First-principles data

| Compound | Space group | System | Method | Remark | Result | lab value |
|---|---|---|---|---|---|---|
| Na4LiI5 | Immm | - | r2SCAN | - | lattice constant a 4.492 Å; lattice constant b 6.402 Å; lattice constant c 22.58 Å | - |
| tetragonal InLa4Te3 | I4/mmm, tetragonal | - | r2SCAN | - | lattice constant a 6.518 Å; lattice constant c 13.08 Å; density 6.296 g/cm³; mean distance to the nearest neighbour 3.252 Å; shortest distance between two atoms 3.241 Å | - |
| WPt4 | I4/m | - | PBEsol | - | bulk modulus 308 GPa | - |
| tetragonal In5Pt(100) | I4/mcm, tetragonal | 7.0 Å film | r2SCAN | - | work function 4.09 eV | - |
| monoclinic ordered Zr0.5Ti0.5Te0.75SeS0.25 | Pm, monoclinic | - | r²SCAN+D3(BJ) | - | density of states within about 0.4 eV of the Fermi level 0.298 states/eV per atom; energy of mixing from ZrTiSe2S2 and ZrTiTe2Se2 in the P2/m structure 11.13 meV/atom | - |
| orthorhombic Ga4PdPt3Ba2 | C222, orthorhombic | neutral gallium vacancy defect (v_{Ga}) (site 2 of 3), 30-atom cell | r²SCAN+SOC | - | density of states within about 0.4 eV of the Fermi level 0.483 states/eV per atom | - |
| delafossite AgInO2 | R-3m | Re substituting for Ag, 1 in 7 | PBEsol | doubtful: differences from other cells or methods may come from unequal k-meshes, smearings or other settings | largest spin moment on one atom 2.106 μB | - |
| monoclinic Sc5SiS5(100) | C2/m, monoclinic | 16.5 Å film | BEEF-vdW | - | density of states within about 0.2 eV of the Fermi level 0.346 states/eV per atom | - |
| orthorhombic ordered Sn0.5Si3.5Ge3C | Imm2, orthorhombic | neutral tin-on-silicon antisite defect (Sn_{Si}) (next to 4 Ge), 32-atom cell | HSE06 | - | density of states within about 0.4 eV of the Fermi level 0.131 states/eV per atom | - |
| TiRu2Pt2Al3 | P4mm | (110) surface, 10.9 Å film | PBEsol | - | density of states within about 0.2 eV of the Fermi level 0.456 states/eV per atom | - |
| YBiO2I2 | - | Te substituting for I (next to 1 Bi, 4 I, 4 O and 4 Y) in a sheet, 1 in 8 | HISS | doubtful: the run may have ended in a false, metastable or unconverged electronic or spin state | calculated widest gap near the Fermi level 1.915 eV; calculated gap between filled and empty levels 0.000 eV | - |
| rutile MgF2(001) | - | 13.8 Å film | HSE06 | - | calculated band gap 8.12 eV | bulk MgF2 (P42/mnm): band gap 12.4 eV (reflectance) |
| As4Te3S3 | Cm | - | r²SCAN+D3(BJ) | - | hole mass (harmonic mean over directions) 0.682 m_e; energy of mixing from As2Te3 and As2S3 in the C2/m structure 20.47 meV/atom | - |
| tetragonal Au4SiO4 | P4_2/n, tetragonal | - | PBEsol | - | shear modulus (Hill average) 11.24 GPa; Young's modulus (Hill average) 32.23 GPa; elastic constant C11 95.62 GPa; elastic constant C12 72.91 GPa; elastic constant C13 97.85 GPa; elastic constant C33 123.1 GPa | - |
| tetragonal Ni6Ti4ScMg | I4/mmm, tetragonal | - | optB88-vdW | - | density of states within about 0.4 eV of the Fermi level 1.052 states/eV per atom | - |
| tetragonal WO3 | P4/ncc | - | HSE03 | doubtful: the cell's symmetry or starting geometry may have kept it from a lower structure | calculated smallest direct gap 1.455 eV | WO3 (P21/c): smallest direct gap 3.5 eV (direct optical gap, photoelectrochemical) |
| monoclinic MoCrY2CSi2(010) | Cm, monoclinic | 9.3 Å film | r²SCAN+rVV10 | - | work function 3.90 eV | - |
| Pd8CuIn2 | - | (100) film, about 13 Å thick (on the ordered crystal's own axes), with Ga for the outermost In | r2SCAN | - | work function 4.78 eV | - |
| trigonal ordered Hf0.6Zr0.4Se1.2Te0.8 | P3m1, trigonal | neutral zirconium vacancy defect (v_{Zr}) (site 2 of 2), 45-atom cell, from the pure elements | HSE06+D3(BJ) | doubtful: it includes the strain energy of another functional's geometry | formation energy 5.57 eV | - |
| Y5HfP6 | C2/m | (010) surface, 17.6 Å film | r²SCAN+SOC | - | calculated band gap 0.00 eV | - |
| α-USrO4 | - | substitutional sulfur on the oxygen site (S_{O}) (10-fold site), 3.57% S | HSE06 | - | calculated widest gap near the Fermi level 3.130 eV; calculated gap between filled and empty levels 3.130 eV | - |
| tetragonal Al2CoRu2(001) | I4/mmm, tetragonal | 14.0 Å film | HSE06 | - | density of states within about 0.2 eV of the Fermi level 0.136 states/eV per atom; spin polarisation near the Fermi level 74.33 %; largest spin moment on one atom 2.459 μB | - |
| hexagonal Bi2GaLa | P6/mmm, hexagonal | substitutional antimony on the bismuth site (Sb_{Bi}) (next to 4 Bi and 4 La), 1 in 24 | PBEsol | - | substitution energy -0.16 eV | - |
| hexagonal Cu2Hf | P6/mmm, hexagonal | - | LDA | - | calculated band gap 0.00 eV | - |
| Bi2AlGaO6 | Pcc2 | - | r²SCAN+D4 | doubtful: it includes the strain energy of another functional's geometry | formation energy -2.07 eV/atom | - |
| tetragonal Bi2UY | P4/mmm, tetragonal | - | PBEsol+SOC | - | net magnetic moment 0.56 μB/atom | - |
| tetragonal NiRh5(110) | P4/mmm, tetragonal | 7.5 Å film | HSE12 | - | calculated band gap 0.00 eV | - |
| monoclinic Pt5Ta(100) | C2/m, monoclinic | 12.6 Å film | PBEsol | - | calculated band gap 0.00 eV | - |
| CdI2 | P-3m1 | sheet, 1 layer | rVV10 | - | ionization energy 6.41 eV | - |
| Sc3AgAl3Ge2 | P31m | neutral Al vacancy, 27-atom cell | MN12-SX | - | density of states within about 0.4 eV of the Fermi level 0.368 states/eV per atom | - |
| rhombohedral ordered GaP0.125As0.5Sb0.375 | R3m, rhombohedral | neutral gallium vacancy defect (v_{Ga}) (site 5 of 8), 48-atom cell, from the pure elements | r2SCAN | - | formation energy 1.63 eV | - |
| tetragonal CuPd5Mg4(101) | P4/mmm, tetragonal | 12.3 Å film | r2SCAN | - | mean distance to the nearest neighbour 2.638 Å; distance between the film's outermost nuclei 11.67 Å; shortest distance between two atoms 2.554 Å | - |